First-principles data

With MACE-MPA-0 (machine-learned potential), we obtain for KMgHBr2 (space group Pmmm) (remark: without LO-TO splitting) a highest zone-center phonon frequency of 1163 cm⁻¹.
With SevenNet-l3i5 (machine-learned potential), we obtain for ordered LuSi0.5Ge0.5 (space group Pmn21) (remark: without LO-TO splitting) a highest zone-center phonon frequency of 268 cm⁻¹.
Calculations on MgPb2TeO6 (space group Fm-3m) (under biaxial strain of -0.5% in the (001) plane) with CHGNet 0.3.0 (machine-learned potential) (remark: without LO-TO splitting) yield a highest zone-center phonon frequency of 722 cm⁻¹. As measured, unstrained MgPb2TeO6 (Fm-3m) has a highest zone-centre phonon of 761 cm⁻¹ (powder, Raman).
With SevenNet-0 (machine-learned potential), we obtain for L12 TaRh3 (space group Pm-3m) (remark: without LO-TO splitting) a highest zone-center phonon frequency of 142 cm⁻¹.
With Stillinger-Weber (force field), we obtain for ordered Hg0.5Zn0.5S (space group P3m1) (+3% [11-20] uniaxial strain, lateral dimensions fixed) (remark: without LO-TO splitting) a highest zone-center phonon frequency of 436 cm⁻¹.
With DFT (PBEsol), we obtain for Li3La (space group P4/mmm) (remark: without LO-TO splitting) a highest zone-center phonon frequency of 309 cm⁻¹.
Calculations on ordered In0.4Sc0.6N (space group R-3m) with PET-OMAD-S (machine-learned potential) (remark: without LO-TO splitting) yield a highest zone-center phonon frequency of 634 cm⁻¹.
With EAM (force field), we obtain for CoAgAl (space group F-43m) (remark: not the ground state; without LO-TO splitting) a highest zone-center phonon frequency of 239 cm⁻¹.
With PET-OMAD-S (machine-learned potential), we obtain for wurtzite GaN (space group P63mc) (remark: without LO-TO splitting) a highest zone-center phonon frequency of 674 cm⁻¹. Measurements on it find a highest zone-centre phonon of 692 cm⁻¹ (300 K, inelastic x-ray scattering).
With DFT (PBEsol), we obtain for ZrGeSi2O8 (space group Cmm2) (remark: without LO-TO splitting) a highest zone-center phonon frequency of 874 cm⁻¹.
With DFT (LDA), we obtain for In3PAs2 (space group Imm2) (remark: without LO-TO splitting) a highest zone-center phonon frequency of 316 cm⁻¹.
With SevenNet-0 (machine-learned potential), we obtain for L12 TiNi3 (remark: without LO-TO splitting) a highest zone-center phonon frequency of 254 cm⁻¹.